DFT-PBE predicts that wurtzite InAs (P63mc) (remark: doubtful) has a G_Hill of 23.71 GPa, an E_VRH of 61.15 GPa, an elastic stiffness c11 of 82.48 GPa, an elastic stiffness c12 of 36.64 GPa, an elastic stiffness c13 of 25.13 GPa and an elastic stiffness c33 of 97.42 GPa. In experiments on InAs (F-43m), the shear modulus is 29.5 GPa (isotropic average of measured elastic constants) and the Young's modulus is 76 GPa (polycrystal).

optB88-vdW predicts that LuSi (Cmcm) has an average DOS within approximately ±0.2 eV of the Fermi level of 0.468 states/eV per atom and an average v_F of 4.965 10⁵ m/s.

DFT (LDA) gives the yttrium indium aluminum nitride YInAlN3 (C2/m) a calculated E_g of 1.62 eV.

SevenNet-l3i5 (machine-learned potential) predicts that the indium gallium aluminum phosphide InGa4AlP6 (P3m1) has a bulk modulus K of 69 GPa.

DFT-PBE predicts that the hafnium oxide HfO2 (P42/nmc) has an a of 3.589 Å, a c of 5.228 Å, a volumetric mass density of 10.38 g/cm³ and a mean distance to the closest neighbouring atom of 2.064 Å. When HfO2 (tetragonal, P42/nmc) is measured, the density is 10010 kg/m³.

AM05 predicts that the lithium manganese sulfide LiMn2S4 (Fd-3m) has a total magnetic moment per atom of 0.71 μB/atom.

PET-OMat-S (machine-learned potential) gives the mercury cadmium sulfide HgCd4S5 (R3m) an enthalpy of formation of -0.54 eV per atom.

PET-OMat-S (machine-learned potential) gives In3NP2 (P3m1) (remark: without LO-TO splitting) a highest phonon wavenumber at q = 0 (without LO–TO splitting) of 472 cm^-1.